Computed values

FeSi2 (#123), -0.75% uniaxial strain along [100] by PBE => D(E) averaged from about 0.2 eV below to about 0.2 eV above E_F 0.373 states/eV per atom, Fermi velocity averaged over the Fermi surface 2.348 10⁵ m/s, strain energy per atom 0.693 meV atom⁻¹, uniaxial stress (tension positive) -2.248 GPa
alpha-CsCl (Pm-3m) by HSE06 => calculated electronic band gap 6.35 eV; vs lab value: band gap = 8.3 eV
LaSnPd2 (#123) by PBE => minimum optical phonon frequency ω_min at the Γ point (imaginary modes negative) -31.61 cm^-1
Hf2ZrTiO8 (Pmm2) by optB88-vdW => calculated min. direct gap 2.307 eV
Mn6SnBi (#187), -3% biaxial strain in the (11-20) plane by PBEsol (remark: doubtful) => D(E) averaged from about 0.2 eV below to about 0.2 eV above E_F 0.863 states/eV per atom, spin polarization near the Fermi level 14.80 %
VW2Ge3Si3 (Cm), -4.5% biaxial strain in the (001) plane by PBEsol => average volume per atom 12.9 A^3/atom
Ge3N4 (#220), on the lattice of Zr3N4 by PBEsol => avg. NN distance r_NN 1.827 angstrom, mean distance between the germanium site and the 8 closest atoms 2.482 angstrom
CuAuSn8 (#21) by SevenNet-0 (machine-learned potential) => average volume per atom 25.5 A^3/atom
HfZrSnS6 (#156), -1% biaxial strain in the (0001) plane by PBE+D3(BJ) => calculated electronic band gap 0.76 eV
NbP (#109), +0.75% biaxial strain in the (001) plane by PBEsol (remark: without LO-TO splitting) => maximum zone-center phonon frequency (no LO-TO splitting) 389 cm^-1; vs lab value: unstrained NbP (non-centrosymmetric body-centred tetragonal (NbAs type), I41md): highest zone-centre phonon = 389.2 cm⁻¹ (single crystal, 300 K, polarized micro-Raman)
Pd5CuSn2 (#25) by PBE => ρ 10.71 g/cm3, avg. NN distance r_NN 2.769 angstrom, a 4.640 angstrom, lattice constant b 5.802 angstrom, c 4.799 angstrom, mean distance between the palladium site and the 12 closest atoms 2.844 angstrom
NaZn2Ge2 (#139), -1% uniaxial strain along [001] by LDA => D(E) averaged from about 0.2 eV below to about 0.2 eV above E_F 0.186 states/eV per atom, strain energy per atom 0.933 meV atom⁻¹, uniaxial stress (tension positive) -1.337 GPa
cubic BaF2 by revPBE (remark: without LO-TO splitting) => maximum zone-center phonon frequency (no LO-TO splitting) 224 cm^-1; vs lab value: highest zone-centre phonon = 240.9 cm⁻¹ (fluorite, single crystal, 300 K, Raman spectroscopy)
TiMo3N4 (#12) by PBE (remark: doubtful: it includes the strain energy of another functional's geometry) => formation enthalpy -0.71 eV atom⁻¹
cubic BaTiO3 (Pm-3m), +1% uniaxial strain along [110], other dimensions held by rigid-ion Morse (force field) => strain energy per atom 1.209 meV atom⁻¹, uniaxial stress (tension positive) 2.987 GPa
Mg2InAl3O8 (#8) by PBEsol => average volume per atom 10.5 A^3/atom
B3AlN4 (P3m1) by PBEsol => ρ 3.426 g/cm3, avg. NN distance r_NN 1.584 angstrom, a 2.689 angstrom, c 8.932 angstrom, mean distance between the boron site and the 4 closest atoms 1.617 angstrom
calcite-type MgCO3 by PBE0@PBE => calculated min. direct gap 8.422 eV
GaBAsSb (#156) by LDA (remark: without LO-TO splitting) => maximum zone-center phonon frequency (no LO-TO splitting) 724 cm^-1
ZnGeN2 (#187) by LDA => formation enthalpy 0.41 eV atom⁻¹
KAgO (F-43m) by SevenNet-0 (machine-learned potential) => average volume per atom 19.4 A^3/atom; vs lab value: KAgO (I-4m2): volume = 22.34 Å³/atom (diffraction)
RhPd2Ni (#25) by PBEsol => D(E) averaged from about 0.2 eV below to about 0.2 eV above E_F 1.716 states/eV per atom, Fermi velocity averaged over the Fermi surface 2.280 10⁵ m/s, spin polarization near the Fermi level -13.13 %, largest on-site spin moment 0.707 μ_B
ZrTiN2O (#8), -0.8% uniaxial strain along [100] by MACE-MPA-0 (machine-learned potential) => strain energy per atom 0.197 meV atom⁻¹, uniaxial stress (tension positive) -0.676 GPa
InCuOTe (#25), on the lattice of ScCuOTe by WC (remark: doubtful) => D(E) averaged from about 0.2 eV below to about 0.2 eV above E_F 0.286 states/eV per atom